Simulation summary

Crystal	Symmetry	Case	Functional	Remark	Result	experiment
hexagonal cadmium telluride	-	+2.25% shear strain between [0001] and [1-100]	PBE	-	calculated energy gap 0.63 eV	CdTe (P63mc): band gap = 1.47 eV (film, UV-Vis absorption)
Cs2PbSnBr6	Fm-3m	-	HSE06@PBE	-	calculated energy gap 1.50 eV	-
HfZr2NbN4	Cmmm	-	PET-OMAD-S (machine-learned potential)	-	Hill shear modulus 141.0 GPa; E_Hill 358.1 GPa	-
TaNbCo3Ga	P-6m2	-2.4% uniaxial strain along [0001]	PBE	-	V/N 13.2 Å3/atom	-
Cd2SnGeO6	R3	-	HSE06@PBE	-	calculated energy gap 3.15 eV	-
KSnP	P63mc	-	PET-OMAD-S+D3(BJ) (machine-learned potential)	-	lowest optical-branch frequency at the BZ center (negative for an imaginary mode) 46.39 cm-1	-
AuIn4	C2/m	+2% biaxial strain in the (100) plane, other dimensions held	PBEsol	-	mean density of states in a window of roughly ±0.2 eV centred on EF 0.414 states/eV per atom; average in-plane normal stress (+ tensile, − compressive) 2.136 GPa	-
CoAgCu2	P2	-	MACE-MPA-0 (machine-learned potential)	without LO-TO splitting	highest Γ-point phonon frequency 242 cm-1	-
fcc rhodium	-	-	GFN1-xTB (tight binding)	-	longitudinal wave speed cL in a polycrystal 5.101 km s⁻¹; transverse sound velocity vt of the polycrystalline aggregate 2.722 km s⁻¹; elastic-constant Debye temperature TD 373.6 K	longitudinal speed of sound = 6 km/s (polycrystal), transverse speed of sound = 3465 m/s (polycrystal, 293 K), Debye temperature = 480 K (low-temperature value)
platinum ditelluride (PtTe2)	-	free-standing 2D crystal	WC	-	calculated minimum direct energy gap 1.077 eV	-
NbW2	I4/mmm	-	PET-OMAD-S (machine-learned potential)	-	Hill shear modulus 90.85 GPa; E_Hill 242.2 GPa; C11 373.6 GPa; C12 179.5 GPa; C13 178.6 GPa; C33 354.9 GPa	-
Co4Pt2TiNiAl8	Imm2	+3% biaxial strain in the (001) plane	r2SCAN	-	calculated energy gap 0.00 eV	-
HfZrN	Cmmm	-2% uniaxial strain along [010]	r2SCAN	without LO-TO splitting	highest Γ-point phonon frequency 572 cm-1	-
VMoN2	P-6m2	+1% biaxial strain in the (0001) plane	MACE-MPA-0 (machine-learned potential)	-	ΔE vs. the undeformed cell 3.259 meV per atom; average in-plane normal stress (+ tensile, − compressive) 5.367 GPa	-
beta-PbO2	P42/mnm	-2% uniaxial strain along [001]	SevenNet-l3i5 (machine-learned potential)	without LO-TO splitting	highest Γ-point phonon frequency 561 cm-1	unstrained PbO2 (P42/mnm): highest zone-centre phonon = 653 cm⁻¹ (Raman)
FeInO3	R32	at 4 GPa	HSE06	-	calculated energy gap 3.74 eV	-
InAlSe3	R-3	-	SevenNet-0 (machine-learned potential)	without LO-TO splitting	highest Γ-point phonon frequency 274 cm-1	-
Na2SO	P31m	-	B3LYP	-	calculated minimum direct energy gap 3.289 eV	-
MoTaS4	-	free-standing 2D crystal	r2SCAN	-	calculated energy gap 0.00 eV	-
L10 NiFe	P4/mmm	at 1.5 GPa	EAM (force field)	-	V/N 10.3 Å3/atom	NiFe (P4/mmm) at ambient pressure: volume = 11.49 Å³/atom (diffraction)
InGa3Se3S	P3m1	at 2 GPa	PBE+D3(BJ)	without LO-TO splitting	highest Γ-point phonon frequency 324 cm-1	-
Mg2ZrO4	Imma	+3% uniaxial strain along [010]	PBE	-	electron band mass 1.35 m₀	-
NiIn3	P4/mmm	-	MACE-MPA-0 (machine-learned potential)	-	C11 74.51 GPa; C12 52.81 GPa; C13 37.18 GPa; C33 62.79 GPa; C44 -0.81 GPa	-
Ti2CO2	I-4m2	at 9 GPa	PBEsol	doubtful	mean clamped-ion dielectric constant 10.19	-
TaNbCN	Pmm2	-	PBE	-	mean density of states in a window of roughly ±0.4 eV centred on EF 0.504 states/eV per atom; relative energy taking the Cm atomic ordering with 75% unlike-species pairs as zero -0.752 meV per atom	-
V2Al	P42/mnm	-1.2% biaxial strain in the (001) plane	PBE	-	a-axis lattice constant 9.279 Å; unit-cell edge length c 4.801 Å; calculated density 5.177 g cm⁻³; average nearest-neighbor distance 2.474 Å; minimum first-shell coordination distance d_min of Al 2.544 Å; maximum first-shell Al–neighbour separation r_max 2.859 Å	-
HgMg7S6Se2	Cm	-	PBE	-	calculated density 3.060 g cm⁻³; average nearest-neighbor distance 2.488 Å; a-axis lattice constant 27.51 Å; b-axis lattice constant 4.126 Å; unit-cell edge length c 7.139 Å; cell angle beta (conventional cell) 105.0 deg	-
RbAu3Se2	P-3m1	+3.6% biaxial strain in the (0001) plane, other dimensions held	GLLB-SC	-	hole eff. mass (directional harmonic avg.) 0.647 m₀	-
ScYAl2O6	R3	-	MACE-MPA-0 (machine-learned potential)	-	C44 82.41 GPa; isotropic Poisson ratio (VRH) 0.302; longitudinal wave speed cL in a polycrystal 8.109 km s⁻¹; transverse sound velocity vt of the polycrystalline aggregate 4.315 km s⁻¹; elastic-constant Debye temperature TD 647.9 K	-
α-magnesium sulfate	-	-2.25% uniaxial strain along [010]	r2SCAN	-	maximum first-shell Mg–neighbour separation r_max 2.136 Å; average transverse strain 0.445 %	-
Pb2SbTaO6	Amm2	-	PBEsol	-	electron band mass 0.60 m₀	-
WMoS4	-	free-standing 2D crystal	GFN1-xTB (tight binding)	-	lowest optical-branch frequency at the BZ center (negative for an imaginary mode) 116.3 cm-1	-